Calculated properties

crystal  space group  system  functional  result  expt.
InGaAsSb  P3m1, No. 156  -  PET-MAD-S 1.6 (machine-learned potential)  C44 23.24 GPa; Hill-averaged Poisson ratio 0.269; HV (empirical estimate) 4.294 GPa; longitudinal sound speed in the polycrystalline material 4.038 km s⁻¹; polycrystalline transverse sound velocity 2.270 km s⁻¹; Debye temperature from elastic constants 245.7 K  -
Hf₂Zr₄CP₅  P3m1, No. 156  -  SevenNet-0 (machine-learned potential)  C44 99.78 GPa; Hill-averaged Poisson ratio 0.296; longitudinal sound speed in the polycrystalline material 5.683 km s⁻¹; polycrystalline transverse sound velocity 3.058 km s⁻¹; Debye temperature from elastic constants 392.3 K  -
MnCoPt3Pd3  P-4m2  -  PET-OMat-S (machine-learned potential)  C44 93.31 GPa; Hill-averaged Poisson ratio 0.330; longitudinal sound speed in the polycrystalline material 4.276 km s⁻¹; polycrystalline transverse sound velocity 2.153 km s⁻¹; Debye temperature from elastic constants 292.7 K  -
hexagonal diamond Si  P63/mmc  -  MACE-MPA-0 (machine-learned potential)  C44 43.54 GPa; Hill-averaged Poisson ratio 0.245; HV (empirical estimate) 8.021 GPa; longitudinal sound speed in the polycrystalline material 8.328 km s⁻¹; polycrystalline transverse sound velocity 4.840 km s⁻¹; Debye temperature from elastic constants 583.5 K  Si (Fd-3m): Poisson's ratio 0.28 (298 K), transverse speed of sound 5420 m/s (average value), Debye temperature 640 K; Si (cubic, Fd-3m): Knoop hardness 1150 kgf/mm², or 11.28 GPa (298 K); Si (diamond structure, Fd-3m): longitudinal speed of sound 8433 m/s, or 8.433 km/s
TiAlO₃  R3c, No. 161  -  SevenNet-l3i5 (machine-learned potential)  C44 76.45 GPa  -
Ti₃Ta₂Ru₄Cu  P4mm, No. 99  -  MACE-MPA-0 (machine-learned potential)  C44 68.17 GPa; Hill-averaged Poisson ratio 0.342; longitudinal sound speed in the polycrystalline material 5.124 km s⁻¹; polycrystalline transverse sound velocity 2.512 km s⁻¹; Debye temperature from elastic constants 340.2 K  -
Hg2SSe  P-4m2  -  CHGNet 0.3.0 (machine-learned potential)  C44 8.01 GPa; Hill-averaged Poisson ratio 0.436; longitudinal sound speed in the polycrystalline material 2.657 km s⁻¹; polycrystalline transverse sound velocity 0.892 km s⁻¹; Debye temperature from elastic constants 98.71 K  -
MgCdGe₂O₆  R3, No. 146  -  PET-MAD-S 1.6 (machine-learned potential)  C44 59.05 GPa  -
fcc Pm  -  -  GGA-PBE  C44 30.59 GPa; Hill-averaged Poisson ratio 0.251; longitudinal sound speed in the polycrystalline material 3.066 km s⁻¹; polycrystalline transverse sound velocity 1.767 km s⁻¹; Debye temperature from elastic constants 180.1 K  -
NaCl-type thorium monocarbide  -  -  r²SCAN  C44 85.41 GPa; Hill-averaged Poisson ratio 0.264; longitudinal sound speed in the polycrystalline material 4.792 km s⁻¹; polycrystalline transverse sound velocity 2.713 km s⁻¹; Debye temperature from elastic constants 335.0 K  Debye temperature 262 K (calorimetric, heat capacity)
AgAlPt3O8  R3m  -  MACE-MPA-0+D3(BJ) (machine-learned potential)  C44 4.64 GPa; Hill-averaged Poisson ratio 0.426  -
Pb₂AlNbO₆  P4/mmm, No. 123  -  MACE-MPA-0 (machine-learned potential)  C44 98.31 GPa  -
TiN (titanium nitride)  -  -  r²SCAN  C44 181.6 GPa; Hill-averaged Poisson ratio 0.220; longitudinal sound speed in the polycrystalline material 10.25 km s⁻¹; polycrystalline transverse sound velocity 6.141 km s⁻¹; Debye temperature from elastic constants 955.9 K  C44 163 GPa (cubic), Poisson's ratio 0.22, longitudinal speed of sound 9.4 km/s (Brillouin scattering), transverse speed of sound 5.72 km/s (Brillouin scattering), Debye temperature 636 K (B1, calorimetric, computed per mole of metal atoms only, low-temperature specific heat)
Pb₃S₂Se  P-3m1, No. 164  -  MACE-MPA-0 (machine-learned potential)  C44 34.50 GPa; Hill-averaged Poisson ratio 0.286; longitudinal sound speed in the polycrystalline material 3.246 km s⁻¹; polycrystalline transverse sound velocity 1.778 km s⁻¹; Debye temperature from elastic constants 193.8 K  -
K4PBr  R-3m  -  PET-OMAD-S (machine-learned potential)  C44 6.80 GPa  -
Mg₃Al₂O₆  R3m, No. 160  -  SevenNet-l3i5 (machine-learned potential)  C44 54.29 GPa; Hill-averaged Poisson ratio 0.345; longitudinal sound speed in the polycrystalline material 8.521 km s⁻¹; polycrystalline transverse sound velocity 4.142 km s⁻¹; Debye temperature from elastic constants 627.4 K  -
HgY  Pm-3m  -  LDA  C44 40.70 GPa; Hill-averaged Poisson ratio 0.345; longitudinal sound speed in the polycrystalline material 3.422 km s⁻¹; polycrystalline transverse sound velocity 1.665 km s⁻¹; Debye temperature from elastic constants 193.5 K  -
Ag2TaNbO6  R3  -  MACE-MPA-0 (machine-learned potential)  C44 29.54 GPa; Hill-averaged Poisson ratio 0.357; longitudinal sound speed in the polycrystalline material 4.784 km s⁻¹; polycrystalline transverse sound velocity 2.256 km s⁻¹; Debye temperature from elastic constants 324.2 K  -
YGaAl₂N₄  P-42m, No. 111  -  PET-OMAD-S+D3(BJ) (machine-learned potential)  C44 49.82 GPa  -
GeSi₄C₅  I-4m2, No. 119  cell parameters taken from PbSi₄C₅  PET-MAD-S 1.6+D3(BJ) (machine-learned potential)  C44 191.5 GPa; Hill-averaged Poisson ratio 0.106; longitudinal sound speed in the polycrystalline material 10.10 km s⁻¹; polycrystalline transverse sound velocity 6.704 km s⁻¹; Debye temperature from elastic constants 963.4 K  -
As₂Si₃O₉  P6₃/m, No. 176  -  MACE-MPA-0+D3(BJ) (machine-learned potential)  C44 20.01 GPa; Hill-averaged Poisson ratio 0.185  -
WC-type hafnium monosulfide  P-6m2, No. 187  -  LDA  C44 168.9 GPa; Hill-averaged Poisson ratio 0.252; longitudinal sound speed in the polycrystalline material 5.508 km s⁻¹; polycrystalline transverse sound velocity 3.170 km s⁻¹; Debye temperature from elastic constants 413.5 K  -
Zn₂SnHfO₆  R3, No. 146  -  MACE-MPA-0 (machine-learned potential)  C44 78.17 GPa; Hill-averaged Poisson ratio 0.249; longitudinal sound speed in the polycrystalline material 5.688 km s⁻¹; polycrystalline transverse sound velocity 3.286 km s⁻¹; Debye temperature from elastic constants 475.6 K  -
Cs₄PCl  P-6m2, No. 187  -  PET-MAD-S 1.6 (machine-learned potential)  C44 8.09 GPa; Hill-averaged Poisson ratio 0.314; longitudinal sound speed in the polycrystalline material 2.238 km s⁻¹; polycrystalline transverse sound velocity 1.164 km s⁻¹; Debye temperature from elastic constants 113.2 K  -